1. trigonal NbSi2C3 (space group P3m1): GGA-PBE (remark: doubtful) density of electronic states g(E) within roughly 0.4 eV on either side of the Fermi level 0.366 states/eV per atom
2. hexagonal nickel monoaluminide (space group P6/mmm), (10-11) slab, 10.5 Å film: MACE-MPA-0 (machine-learned potential) surface energy 2.02 J m⁻²
3. trigonal InAl2AsSb2 (space group P3m1), (11-20) slab, 8.7 Å film: WC ionisation energy 4.91 eV
4. TiAl3-type NbGa3, (100) slab, 7.7 Å film: GGA-PBE calculated bandgap energy 0.00 eV
5. Heusler MnAu2Al: PW91 total magnetic moment per atom 0.99 μB/atom; vs measured: saturation moment per atom 1.05 μB (L21, spontaneous magnetisation at 4.2 or 5 K)
6. TaW2Mo3 (space group Cmm2): vdW-DF-cx density of electronic states g(E) within roughly 0.2 eV on either side of the Fermi level 0.472 states/eV per atom
7. AuCd-type MoIr: GGA-PBE lattice parameter a 4.456 angstrom, lattice parameter b 2.774 angstrom, unit cell dimension c 4.847 angstrom, ρ_calc 15.97 g/cm³, ⟨dNN⟩ 2.729 angstrom, minimum interatomic distance 2.729 angstrom; vs measured: a = 4.429, b = 2.752, c = 4.804 Å (polycrystal, X-ray powder diffraction, on the paper's own axes)
8. cubic TaNbCo4 (space group F-43m), Al at the Co position, 1 in 16: PET-OMat-S (machine-learned potential) substitution energy E_sub -0.76 eV
9. HfTiSi2, (010)-oriented film, about 10 Å thick (on the ordered crystal's own axes), with Ta for the outermost Hf: GGA-PBEsol density of electronic states g(E) within roughly 0.2 eV on either side of the Fermi level 0.705 states/eV per atom, degree of spin polarisation around EF -3.50 %, largest on-site spin moment 0.045 μB
10. spinel CdIn2O4 (space group Fd-3m), neutral In vacancy, 28-atom cell: BLYP total spin moment ms of the cell 3 μB, largest on-site spin moment 0.427 μB
11. rhombohedral TiTaC2 (space group R-3m), neutral Ti vacancy defect, 32-atom cell: optB86b-vdW density of electronic states g(E) within roughly 0.4 eV on either side of the Fermi level 0.260 states/eV per atom
12. rhombohedral CdZnS2 (space group R3m), neutral Cd vacancy defect, 28-atom cell: GGA-PBE (remark: doubtful) total spin moment ms of the cell 0.497 μB, largest on-site spin moment 0.062 μB
13. monoclinic Hf5N5SO (space group Cm): SCAN density of electronic states g(E) within roughly 0.4 eV on either side of the Fermi level 0.099 states/eV per atom
14. corundum-type indium(III) oxide, (0001) slab, 9.8 Å film: HSE06@PBE ionisation energy 7.47 eV; vs measured: In2O3 (Ia-3): ionisation energy 8.15 eV
15. rhombohedral InGa2Al2As5 (space group R3m), (11-20) slab, 6.1 Å film: GGA-PBEsol surface energy 0.72 J m⁻²
16. tetragonal iridium dioxide (space group P4_2/mnm), neutral O vacancy defect, 24-atom cell: LDA density of electronic states g(E) within roughly 0.4 eV on either side of the Fermi level 0.467 states/eV per atom
17. tolbachite (cupric chloride), 2D slab, 3 layers: LDA (remark: doubtful) work function φ 6.78 eV
18. hexagonal Hf3Rh3SiGe2 (space group P-6): SCAN density of electronic states g(E) within roughly 0.4 eV on either side of the Fermi level 0.494 states/eV per atom
19. rhombohedral BiGaCS (space group R3m): HSE06@PBE calculated bandgap energy 1.87 eV
20. tetragonal NiCuAl2 (space group P4/mmm): SevenNet-0 (machine-learned potential) (remark: doubtful: it relaxed to a cell whose proportions differ from the given one's by over 8%) compression modulus 107 GPa
21. NbOI2 (space group C2), sheet, 1 layer: HSE06@PBE CBM depth below vacuum 3.86 eV
22. bct tin (space group I4/mmm), (110) slab, 15.1 Å film: GGA-PBEsol work function φ 4.06 eV; vs measured: Sn (white tin, I41/amd): work function 4.4 eV
23. triclinic Re3Se4Cl (space group P-1), 2D slab, 2 layers: LDA (remark: doubtful: it includes the strain energy of another functional's geometry) cleavage energy Ecl 0.25 J m⁻²
24. Hf2TiSe6 (space group R-3), sheet, 2 layers: PBE+D3(BJ) (remark: doubtful) density of electronic states g(E) within roughly 0.2 eV on either side of the Fermi level 0.103 states/eV per atom